Calculated properties

[DFT (LDA)] Se₃TeTi₂ (space group P-6m2), -1.2% strain applied along the [0001] axis: DOS near EF (about ±0.4 eV) = 0.675 states/eV per atom
[rMS-RPBEl] Ge₂Pb₅Si₃ (space group Cm): DOS near EF (about ±0.2 eV) = 0.267 states/eV per atom
[DFT (PBEsol)] C₃NSi₂Ti₈ (space group Cm), under +1.5% shear between [001] and [010]: DOS near EF (about ±0.4 eV) = 0.467 states/eV per atom, strain-induced change in total energy = 1.304 meV atom⁻¹, stress in shear = 2.279 GPa
[DFT (r2SCAN)] AsCCr₄Zn₂ (space group P-3m1) (remark: doubtful): volume = 13.5 Å³/atom
[DFT (r2SCAN)] Au₂CaSn₂Sr (space group P-3m1): calculated band-gap energy = 0.00 eV
[PET-OMat-S (machine-learned potential)] MnSb₂Tb (space group P4/nmm), (001) in-plane biaxial strain of +2.4%: volume = 24.5 Å³/atom
[r2SCAN+rVV10] CdSnS2 (space group Amm2): volume = 22.6 Å³/atom
[PET-OMat-S (machine-learned potential)] CoIn₄ (space group Im-3m): compression modulus = 60 GPa
[SevenNet-0 (machine-learned potential)] Ba₂Se₃Sr₂Te (space group Pmmm): volume = 36.0 Å³/atom
[DFT (PBEsol)] Rh4PtSi2 (space group R-3m), on the lattice of Rh4NiSi2: calculated band-gap energy = 0.00 eV
[DFT (r2SCAN)] AlPd₆Sb (space group Amm2): volume = 15.3 Å³/atom
[MS-B86bl] FInO₃Se (space group P-1) (remark: doubtful: it includes the strain energy of another functional's geometry): formation energy = -1.27 eV per atom
[PET-MAD-S 1.6 (machine-learned potential)] HfN₂Zn (space group I4₁/amd): C44 = 122.5 GPa, Hill-averaged Poisson ratio = 0.259, longitudinal wave velocity of the polycrystalline aggregate = 5.648 km/s, polycrystalline transverse sound velocity = 3.219 km/s, θD from the mean sound velocity = 475.6 K
[SevenNet-l3i5 (machine-learned potential)] α-bismuth oxide (space group P2₁/c), -1% strain applied along the [100] axis: volume = 17.1 Å³/atom; vs measured: unstrained Bi2O3 (P21/c): volume = 16.51 Å³/atom (diffraction)
[DFT (PBEsol)] Cu₂Rh₂Zn (space group R-3m): DOS near EF (about ±0.2 eV) = 0.792 states/eV per atom, VRH shear modulus G = 83.28 GPa, VRH Young's modulus = 218.6 GPa, C11 = 350.9 GPa, C12 = 135.2 GPa, C13 = 112.7 GPa
[PET-OMat-S (machine-learned potential)] Cu₂GaInTe₄ (space group Amm2): volume = 29.7 Å³/atom
[PET-MAD-S 1.6 (machine-learned potential)] In₂La₂MgZn (space group Immm): formation energy = -0.46 eV per atom
[DFT (LDA)] C₂H₂Cl₄ (space group P2₁/c) (remark: doubtful): me* = 5.27 m_e
[DFT (r2SCAN)] Ru₈W (space group I4/mmm): volumetric mass density = 13.25 g/cm^3, mean distance to the closest neighbouring atom = 2.672 Å, lattice parameter a = 8.088 Å, unit-cell parameter c = 3.801 Å, avg. NN distance at the Ru site (8 neighbors) = 2.683 Å
[r2SCAN+rVV10] NbTaZn₆ (space group P4/mmm): formation energy = -0.15 eV per atom
[rigid-ion Morse (force field)] CaO₄Zn₃ (space group Cm), P1 configuration, 46% heteroatomic pairs (remark: doubtful: it relaxed to a cell whose proportions differ from the given one's by over 8%): volume = 12.9 Å³/atom
[B1WC] C₁₀H₄Cl₂N₂S (space group P-1), P = 6 GPa: calculated minimum direct band gap = 1.940 eV
[GFN1-xTB (tight binding)] Al₂GaP₃ (space group P3m1), +1.6% strain applied along the [0001] axis: strain-induced change in total energy = 1.964 meV atom⁻¹, uniaxial stress (tension positive) = 1.850 GPa
[hybrid DFT (HSE06)] IrLi₄O₄ (space group I4/m) (remark: not the ground state): calculated band-gap energy = 2.04 eV
[DFT (PBEsol)] Co₂FeSi (space group Fm-3m), under +3.6% shear between [001] and [110]: magnetization M = 1.30 μB per atom; vs measured: unstrained Co2FeSi (L2_1, Fm-3m): saturation moment per atom = 1.477 μB (10.2 K)
[PET-MAD-S 1.6 (machine-learned potential)] PbSeSnTe (space group Pmm2), (001) in-plane biaxial strain of -1.2%: strain-induced change in total energy = 2.139 meV atom⁻¹, average in-plane stress (tensile positive) = -0.912 GPa
[DFT (PBEsol)] Au₂Ga₂LaMg₂ (space group R-3m): volume = 20.9 Å³/atom
[DFT (r2SCAN)] rocksalt lanthanum nitride (space group Fm-3m): volume = 18.7 Å³/atom; vs measured: volume = 18.62 Å³/atom (diffraction)
[DFT (r2SCAN)] Cu₂P₄Pb₃Zn₂ (space group P-3m1): DOS near EF (about ±0.4 eV) = 0.184 states/eV per atom
[PET-OMat-S (machine-learned potential)] CTlY₃ (space group Pm-3m), fixed Sc₃TlC cell: VRH shear modulus G = 98.44 GPa, VRH Young's modulus = 247.0 GPa, C11 = 338.6 GPa, C12 = 82.54 GPa, C44 = 82.48 GPa, Hill-averaged Poisson ratio = 0.255
[vdW-DF] Pd₈STe (space group P-4): DOS near EF (about ±0.2 eV) = 0.481 states/eV per atom
[DD-r2SCANH] CH₃F₂NOS (space group P-1): calculated minimum direct band gap = 9.766 eV